Calculated properties

AM05 run on MgZrNi4 in F-43m finished: average DOS within approximately ±0.2 eV of the Fermi level = 0.598 states/eV per atom
PET-OMAD-S (machine-learned potential) run on NbVMo2 in Fm-3m finished: bulk modulus = 207 GPa
PET-OMat-S (machine-learned potential) run on Lu3MoO6 in R-3 (remark: without LO-TO splitting) finished: ω_max(Γ) = 627 1/cm
hybrid DFT (HSE06) run on monoclinic SSeSn in P21/m, #11 finished: calculated direct band gap = 1.703 eV
hybrid DFT (HSE06) run on MgCdZnS3 in P3m1, -2.4% biaxial strain in the (0001) plane finished: calculated energy band gap = 2.68 eV
hybrid DFT (HSE06) run on tetragonal Cs2Mg2PSb in P4mm, #99 finished: calculated energy band gap = 1.60 eV
HISS run on hcp Sn in P63/mmc, #194 (remark: doubtful) finished: mean carrier speed at the Fermi energy = 15.29 10⁵ m/s
rVV10 run on rhombohedral GeSb2Te4 in R3m, #160, biaxially strained by +2% in the (0001) plane finished: lowest optical phonon frequency at Γ (imaginary shown as negative) = 31.07 1/cm
GLLB-SC run on monoclinic Mg4STe3 in Cm, #8, +2% (001) biaxial strain, out-of-plane dimension fixed finished: calculated direct band gap = 3.785 eV
DFT (r2SCAN) run on orthorhombic CuP3Si2 in Imm2, #44 finished: lattice constant a = 3.684 Å, unit-cell parameter b = 11.03 Å, cell length c = 5.272 Å, D_calc = 3.297 g/cm³, average nearest-neighbor distance ⟨d_NN⟩ = 2.235 Å
vdW-DF-C09 run on ZrSiTe in P4/nmm finished: average DOS within approximately ±0.4 eV of the Fermi level = 0.242 states/eV per atom
HISS+SOC run on tetragonal CdHgMg2Se4 in I-4, #82 finished: calculated energy band gap = 2.35 eV
MACE-MPA-0 (machine-learned potential) run on hexagonal AlGeLa in P-6m2, #187 (remark: without LO-TO splitting) finished: ω_max(Γ) = 331 1/cm [measured: AlGeLa (body-centred tetragonal, I41md): highest zone-centre phonon 353 cm⁻¹ (single crystal, 300 K, polarised Raman)]
DFT (r2SCAN) run on rhombohedral Al3GeSc2 in R-3m, #166 finished: volume = 17.6 Å^3/atom
DFT-PBEsol run on CdBi2HfO6 in R3 finished: CBM effective mass = 0.91 m₀
PET-OMat-S+D3(BJ) (machine-learned potential) run on monoclinic AlGaSSe in Pm, #6 finished: volume = 23.0 Å^3/atom
DFT (r2SCAN) run on tetragonal As3Hf2Pb in P-4m2, #115 finished: lattice constant a = 3.892 Å, cell length c = 8.267 Å, D_calc = 10.46 g/cm³, average nearest-neighbor distance ⟨d_NN⟩ = 2.765 Å, avg. distance from Pb to its 8 NNs = 2.915 Å
DFT-PBEsol run on chalcopyrite AgAlS2, biaxially strained by -1.2% in the (001) plane (remark: without LO-TO splitting) finished: ω_max(Γ) = 442 1/cm
SOGGA11 run on MgScPdSn in F-43m finished: lowest optical phonon frequency at Γ (imaginary shown as negative) = -38.62 1/cm
PBEsol+DMFT run on ZrFe4Pd in F-43m finished: calculated energy band gap = 0.00 eV
DFT-PBEsol run on MgZrAg in P63/mmc finished: lowest optical phonon frequency at Γ (imaginary shown as negative) = 68.86 1/cm, ab-plane electron-phonon resistivity at 300 K = 98.95 μΩ cm, c-axis resistivity due to electron-phonon scattering at 300 K = 17.07 μΩ cm, e-ph coupling constant = 0.485, electron MFP at 300 K = 4.175 nm
TM run on Nb4GaC2P in P-6m2 finished: volume = 13.9 Å^3/atom
DFT (r2SCAN) run on rhombohedral CGaMo2 in R3m, #160 finished: D_calc = 8.644 g/cm³, average nearest-neighbor distance ⟨d_NN⟩ = 2.269 Å, lattice constant a = 3.024 Å, cell length c = 19.91 Å, mean distance d_avg of the 3 nearest atoms from the Mo site = 2.117 Å [measured: CGaMo2 (P63/mmc): density 8.79 g/cm³ (theoretical density from lattice parameters)]
DFT (r2SCAN) run on monoclinic Al2Ga4N4PSb in Cm, #8, biaxially strained by +1.5% in the (100) plane finished: longest N bond length in the first coordination shell = 2.083 Å, lattice strain perpendicular to the (100) planes = -0.707 %
DFT-PBEsol run on cubic CuPd2Sn in Fm-3m, #225 finished: volume = 15.1 Å^3/atom
PET-OMat-S (machine-learned potential) run on monoclinic NV2W in C2/m, #12 finished: G_VRH = 111.8 GPa, Hill Young's modulus E_H = 292.8 GPa, isotropic Poisson ratio (VRH) = 0.309, longitudinal wave speed c_L in a polycrystal = 6.236 km s⁻¹, shear sound speed (polycrystalline) = 3.277 km s⁻¹, Debye characteristic temperature from elastic data = 477.2 K
DFT (LDA) run on orthorhombic AlGa2InP4 in Amm2, #38 finished: calculated direct band gap = 1.287 eV
PET-MAD-S 1.6 (machine-learned potential) run on TiSnO4 in I41/amd, on the lattice of HfSnO4 finished: lowest optical phonon frequency at Γ (imaginary shown as negative) = -145.1 1/cm
hybrid DFT (HSE06) run on orthorhombic AlGaSc in Cmcm, #63, using the ScAlSi cell parameters finished: average DOS within approximately ±0.2 eV of the Fermi level = 0.406 states/eV per atom
vdW-DF run on trigonal Nb2ReS8Zr in P3m1, #156, biaxially strained by +0.8% in the (0001) plane (remark: doubtful: a missing or small moment may come from starting with too little spin, or none) finished: net magnetization = 0.00 μ_B/atom
DFT (r2SCAN) run on tetragonal Cl8InK2Tl in I-4, #82 finished: highest zone-center phonon frequency of the computed cell = 314.4 1/cm, mixing energy relative to KTlCl4 and KInCl4 in the I41/a structure = 0.285 meV/atom
DFT (LDA) run on tetragonal Au4CsP2Rb in I-4m2, #119 finished: reciprocal of the direction-averaged inverse hole effective mass = 0.171 m₀